| Formula | Space group | System | observed | Theory | Remark | Result |
|---|---|---|---|---|---|---|
| Mg3HgO4 | P2/m | - | - | SevenNet-0 (machine-learned potential) | - | lowest q = 0 optical phonon frequency ν_opt (minus sign if imaginary) -78.59 1/cm |
| Zr2Ca2SSe5 | #38 | - | - | PBE | - | enthalpy of formation -1.37 eV/atom |
| AgCuNiIn | F-43m | - | - | PBE | - | mass density 9.265 g cm⁻³; average nearest-neighbor distance 2.718 Å; lattice parameter a 6.277 Å; mean distance d_avg of the 8 nearest atoms from the In site 2.718 Å |
| rock-salt HfN | Fm-3m | - | - | revPBE | - | mean density of states in a window of roughly ±0.2 eV centred on EF 0.302 states/eV per atom; mean magnitude of the group velocity on the Fermi surface 10.93 10⁵ m/s |
| TiSi | Cmmm | +4.5% biaxial strain in the (001) plane | - | LDA | - | mean atomic volume 14.5 Å3/atom |
| ReNiSr2O6 | #225 | - | - | PBE | - | mass density 6.825 g cm⁻³; average nearest-neighbor distance 2.119 Å; lattice parameter a 7.949 Å; mean distance d_avg of the 6 nearest atoms from the Ni site 2.042 Å |
| α-Ti | P63/mmc | -1.6% biaxial strain in the (10-10) plane | - | rev-vdW-DF2 | - | mean density of states in a window of roughly ±0.2 eV centred on EF 1.062 states/eV per atom; mean magnitude of the group velocity on the Fermi surface 2.614 10⁵ m/s |
| HfGeSi4N8 | #82 | - | - | AM05 | - | computed Eg (direct) 2.337 eV |
| VS2 | #164 | - | - | r2SCAN+rVV10 | - | mean density of states in a window of roughly ±0.2 eV centred on EF 0.680 states/eV per atom; mean magnitude of the group velocity on the Fermi surface 3.410 10⁵ m/s |
| ZnCdS2 | #156 | +1.5% uniaxial strain along [1-100], other dimensions held | - | PBE | without LO-TO splitting | highest optical phonon frequency at Γ 304 1/cm |
| Ta3Nb3V2N8 | P3m1 | -3% uniaxial strain along [11-20] | - | PBEsol | - | mean density of states in a window of roughly ±0.4 eV centred on EF 0.122 states/eV per atom; elastic strain energy 17.20 meV/atom; uniaxial normal stress (compression negative) -18.65 GPa |
| SnSi3O8 | C2 | on the lattice of GeSi3O8 | - | WC | - | computed VBM–CBM gap 3.42 eV |
| SnSe2 | #122 | - | SnSe2 (P-3m1): band gap 1.03 eV | HSE06@PBE | - | computed VBM–CBM gap 2.08 eV |
| demicheleite-(Br) (BiSBr) | Pnma | - | BiSBr (Pnma): smallest direct gap 1.97 eV (nanostructure, diffuse reflectance) | PBE0@PBE | - | computed Eg (direct) 3.418 eV |
| rhombohedral double perovskite TaBiBa2O6 | - | - | - | revTPSS | - | mean atomic volume 15.9 Å3/atom |
| KVOSe | Pmm2 | - | - | PBEsol | - | mean atomic volume 22.2 Å3/atom |